Calculated properties

CaC2-type barium dioxide; r2SCAN0; V/N 16.4 Å3/atom [lab value: volume 16.52 Å³/atom (diffraction)]
MgAg3Al [P21/c, #14]; r2SCAN; ρ_calc 7.31 g/cm³; decomposition energy ΔE_d (compound minus competing phases) 23 meV atom⁻¹; cohesive energy per atom 2.89 eV per atom; DOS at E_F 0.29 per eV per atom
Pd3InGa2 [P6/mmm], (0001) surface; RPBE; H adsorption energy (RPBE) -0.081 eV; RPBE E_ad(CO) -0.25 eV; RPBE adsorption energy of H relative to that of CO 0.17 eV
hexagonal dysprosium indate; r2SCAN; formation energy from the elements -2.88 eV per atom
Cs3SbI [C2/m, #12], (110) face; r2SCAN+rVV10; E_surf 0.19 J/m2
Cu2MgIn2S5 [Cm]; HSE06; calculated minimum direct energy gap 1.30 eV; calculated electronic band gap E_g with SOC included 1.29 eV; ρ_calc 4.12 g/cm³; decomposition energy ΔE_d (compound minus competing phases) 19 meV atom⁻¹
Ag2SnSe2S [Cmc21]; r2SCAN+rVV10; magnetization M 0.00 Bohr magnetons per atom
SrY15Si16 [Cmm2, #35]; r2SCAN; magnetization M 0.00 Bohr magnetons per atom